First-principles data

At the PET-OMat-S (machine-learned potential) level, orthorhombic AgInSn (#46) shows an atomic volume of 23.8 Å³ per atom.
At the r2SCAN meta-GGA level, trigonal Al4N3P (#156) shows an atomic volume of 12.5 Å³ per atom.
According to HSE06 hybrid DFT, monoclinic MnAu4 (#12) (remark: not the ground state) has an atomic volume of 17.3 Å³ per atom.
According to PET-MAD-S 1.6 (machine-learned potential), rhombohedral YScN2 (#160) has an atomic volume of 13.0 Å³ per atom.
According to r2SCAN+D3(BJ)-ATM, monoclinic Ca2LuWO6 (#12) has an atomic volume of 12.7 Å³ per atom.
At the MACE-MPA-0+D3(BJ) (machine-learned potential) level, rhombohedral ordered Cd0.6Hg0.4Se0.4Te0.6 (#160) shows an atomic volume of 32.7 Å³ per atom.
According to r2SCAN meta-GGA, SrLu2O4 (Cmcm) has an atomic volume of 14.1 Å³ per atom.
According to r2SCAN meta-GGA, triclinic ordered BaGaTa0.5Nb0.5O5 (#2) (biaxial ε_∥ = +2.4%, (001) plane) has an atomic volume of 14.7 Å³ per atom.
At the r2SCAN+D4 level, rhombohedral ordered Cs1.5KLi0.5Sb (#166) shows an atomic volume of 41.5 Å³ per atom.
At the HSE06 hybrid DFT level, Li2MgCdBiSb (Pmm2) shows an atomic volume of 25.4 Å³ per atom.
In experiments on FeS2 (Pnnm) at ambient pressure, the volume is 13.61 Å³/atom (diffraction). According to PET-OMAD-S (machine-learned potential), marcasite FeS2 (at 8 GPa) has an atomic volume of 12.4 Å³ per atom.
At the DFT (PBEsol) level, TaTiW2 (Fm-3m) shows an atomic volume of 16.1 Å³ per atom.
According to r2SCAN meta-GGA, Cd3Hg2S5 (I-4m2) has an atomic volume of 25.6 Å³ per atom.
At the DFT (PBEsol) level, cubic MgSrRh4 (#216) shows an atomic volume of 17.1 Å³ per atom.
According to r2SCAN meta-GGA, L12 PtNi3 (biaxial ε_∥ = +0.5%, (001) plane) has an atomic volume of 11.9 Å³ per atom.
According to OFR2, tetragonal VRh2Pt (#123) has an atomic volume of 13.7 Å³ per atom.
According to SevenNet-l3i5 (machine-learned potential), tetragonal KLi2F3 (#139) has an atomic volume of 12.3 Å³ per atom.
In experiments on ZnS (F-43m), the volume is 19.09 Å³/atom (diffraction). At the r2SCAN meta-GGA level, zinc-blende ZnS shows an atomic volume of 19.5 Å³ per atom.
According to mBEEF, cubic LaYHgZn (#216) has an atomic volume of 26.4 Å³ per atom.
According to HISS, tetragonal ordered CdS0.75Se0.25 (#139) (uniaxially strained by +1% along [100]) has an atomic volume of 20.8 Å³ per atom.
At the PET-MAD-S 1.6 (machine-learned potential) level, orthorhombic SrAg2GaGe (#44) shows an atomic volume of 21.7 Å³ per atom.
According to WC, rhombohedral MgZrN2 (#166) (at 15 GPa) has an atomic volume of 10.6 Å³ per atom.
When AgPb2Br5 (C2/c) at ambient pressure is measured, the volume is 29.22 Å³/atom (diffraction). According to CHGNet 0.3.0 (machine-learned potential), AgPb2Br5 (C2/c) (at 0.5 GPa) (remark: doubtful: it relaxed to a cell whose proportions differ from the given one's by over 8%) has an atomic volume of 30.8 Å³ per atom.
At the MACE-MPA-0 (machine-learned potential) level, monoclinic LiC2O2 (#12) shows an atomic volume of 11.7 Å³ per atom.
At the r2SCAN meta-GGA level, triclinic SnPbGe2Si8 (#1) (biaxial ε_∥ = +1.2%, (010) plane) shows an atomic volume of 23.3 Å³ per atom.
According to DFT (PBEsol), HfZr4 (Immm) (+1% biaxial strain in the (010) plane) has an atomic volume of 22.3 Å³ per atom.
According to MACE-MPA-0 (machine-learned potential), orthorhombic Ta2NbWRu2 (#65) (at 5 GPa) has an atomic volume of 16.0 Å³ per atom.
According to DFT (PBEsol), MgZnO2 (P-4m2) has an atomic volume of 11.8 Å³ per atom.
At the rMS-RPBEl level, cubic LuNi4Ge (#216) shows an atomic volume of 13.2 Å³ per atom.
According to optB88-vdW, rhombohedral PtAu (#166) has an atomic volume of 16.8 Å³ per atom.
At the DFT (PBEsol) level, trigonal ordered CuGa0.5Al0.5O2 (#164) shows an atomic volume of 10.4 Å³ per atom.
At the PET-OMat-S+D3(BJ) (machine-learned potential) level, rhombohedral As2S2Se (#166) shows an atomic volume of 21.0 Å³ per atom.